Simulation summary

[r2SCAN] rock-salt HfC [Fm-3m]: V/N = 12.6 A^3/atom
[PET-OMAD-S+D3(BJ) (machine-learned potential)] S [P3121, trigonal], +1.5% biaxial strain parallel to (0001) (remark: doubtful: it relaxed to a cell whose proportions differ from the given one's by over 8%): V/N = 20.8 A^3/atom [measured: unstrained S (Fddd): volume = 25.32 Å³/atom (diffraction)]
[AM05] ordered In0.5Sc0.25Al0.25N [Cm, monoclinic], +1% uniaxial strain parallel to [100]: V/N = 13.9 A^3/atom
[PBE] AgCu3Ni2Sn2 [R3m, rhombohedral], under an applied pressure of 5 GPa: V/N = 14.3 A^3/atom
[r2SCAN] Ga4In2N3Sb3 [Cm, monoclinic]: V/N = 20.2 A^3/atom
[PBE+D3(BJ)] Ga2B2N3P [P3m1]: V/N = 11.6 A^3/atom
[MACE-MPA-0 (machine-learned potential)] Mn2Ni3Au3 [P-4m2]: V/N = 14.4 A^3/atom
[PBE+D3(BJ)] ordered In0.75Al0.25As [R3m, rhombohedral], -0.8% biaxial strain parallel to (0001): V/N = 27.0 A^3/atom
[optB88-vdW] Zr4S5TeSe2 [Cm]: V/N = 24.9 A^3/atom
[PBE] InBP2 [R3m, rhombohedral], -1.2% biaxial strain parallel to (0001): V/N = 18.2 A^3/atom
[PBEsol] Ag2Cu3NiSn2 [Pm, monoclinic]: V/N = 15.1 A^3/atom
[PET-MAD-S 1.6 (machine-learned potential)] ordered In0.5Al0.5Te [R-3m, rhombohedral]: V/N = 28.6 A^3/atom
[MACE-MPA-0 (machine-learned potential)] GeSiO4 [Cc]: V/N = 16.5 A^3/atom
[PBEsol] CdSnGe2O7 [C2, monoclinic], +2% uniaxial strain parallel to [100]: V/N = 13.0 A^3/atom
[MACE-MPA-0 (machine-learned potential)] CaMnBi2 [P4/nmm, tetragonal], +3.6% biaxial strain parallel to (100): V/N = 29.3 A^3/atom [measured: unstrained CaMnBi2 (P4/nmm): volume = 28.05 Å³/atom (diffraction)]
[EAM (force field)] PtPdAu2 [P2/m, monoclinic], -0.75% uniaxial strain parallel to [100]: V/N = 15.8 A^3/atom